DFT results

According to HSE06, NiSnF6 (space group R-3) (at 10 GPa) (remark: without LO-TO splitting) has a highest optical phonon frequency at Γ of 649 1/cm.
According to r²SCAN, GaNi6Ta (space group P4/mmm) has a lowest q = 0 optical phonon frequency ν_opt (minus sign if imaginary) of 134.1 1/cm.
At the SevenNet-0 (machine-learned potential) level, PdKS6Br (space group P312) shows a lowest q = 0 optical phonon frequency ν_opt (minus sign if imaginary) of -148.5 1/cm.
According to GFN1-xTB (tight binding), titanium trisulphide (TiS3) (space group Cmcm) (-1.5% biaxial strain in the (010) plane) (remark: doubtful: it relaxed to a cell whose proportions differ from the given one's by over 8%) has a theoretical lowest direct band-gap energy E_dir of 0.692 eV. Measurements on unstrained TiS3 (P21/m) find a band gap of 0.9 eV (77 K, photocurrent spectroscopy).
According to PBEsol, AlNbTiC (space group P-3m1) has an electrical resistivity at 300 K of 19.9 micro-ohm cm. When AlNbTiC (P63/mmc) is measured, the resistivity is 78 μΩ cm (300 K).
According to PBEsol, InZnZrHf (space group I4/mmm) (at 10 GPa) (remark: without LO-TO splitting) has a highest optical phonon frequency at Γ of 231 1/cm.
According to r2SCAN+SOC, TiPtTe4 (space group P-3m1) has a mean density of states in a window of roughly ±0.2 eV centred on EF of 0.424 states/eV per atom.
According to r2SCAN+rVV10, TiSc2N3 (space group Immm) (on the lattice of Sc2ZrN3) has a mean density of states in a window of roughly ±0.2 eV centred on EF of 0.273 states/eV per atom.
According to AM05, Al3Ni2Ru (space group P4/mmm) has a mean density of states in a window of roughly ±0.2 eV centred on EF of 0.379 states/eV per atom.
According to r²SCAN, Pd2PtAg (space group P4/mmm) has an electrical resistivity at 300 K of 7.3 micro-ohm cm.
According to HSE06, Cu4Li3NaS4 (space group C2/m) has a cell volume per atom of 15.6 A^3/atom.
According to N12, TaTl2RbO4 (space group Cm) has a mh* (harmonic average over directions) of 1.517 mₑ.
According to TM, Ga7AlN8 (space group P3m1) (remark: doubtful: it includes the strain energy of another functional's geometry) has an excess enthalpy over a mechanical mixture of P63mc AlN and P63mc GaN of 0.723 meV/atom.
According to PBEsol, Ba2Sb2O5 (space group P21/c) has a compression modulus of 60 GPa.
According to r²SCAN, CuAu2SbSe4 (space group I-42m) (at 1 GPa) has a mean density of states in a window of roughly ±0.2 eV centred on EF of 0.410 states/eV per atom.
At the HSE06 level, NiPtMo2 (space group Pmm2) (remark: without LO-TO splitting) shows a highest optical phonon frequency at Γ of 240 1/cm.
At the evGW@r2SCAN level, cadmium(II) sulfide (CdS) (space group P42/mnm) shows a theoretical electronic band gap of 2.65 eV. Experimentally, CdS (wurtzite, zincblende) has a band gap of 2.42 eV (300 K, direct).
At the PBEsol level, Os2Ca2Ge2C (space group C2/m) shows a mean density of states in a window of roughly ±0.2 eV centred on EF of 0.346 states/eV per atom.
At the r²SCAN level, Zn2PtHf3 (space group P-3m1) shows an E_form of -0.44 eV/atom.
At the HSE06 level, ZnPd5Nb (space group P4/mmm) (remark: without LO-TO splitting) shows a highest optical phonon frequency at Γ of 246 1/cm.
According to PET-OMAD-S (machine-learned potential), barium zinc oxide (BaZnO2) (space group Cmcm) (-1% biaxial strain in the (001) plane) has an E(ε) − E(0) of 2.182 meV/atom and an average of the two in-plane principal stresses (tension taken as positive) of -2.322 GPa.
At the HSE06 level, Heusler MnCo2Si (space group Fm-3m) (+1% biaxial strain in the (001) plane) shows a theoretical electronic band gap of 0.00 eV. In the lab, unstrained MnCo2Si (full-Heusler, Fm-3m) shows a band gap of 0 eV (metallic, no gap).
According to r²SCAN, Mg3CdS4 (space group P-4m2) has a lowest q = 0 optical phonon frequency ν_opt (minus sign if imaginary) of 62.69 1/cm.
At the r2SCAN+SOC level, VK3Se4 (space group I-43m) shows a cell volume per atom of 31.3 A^3/atom.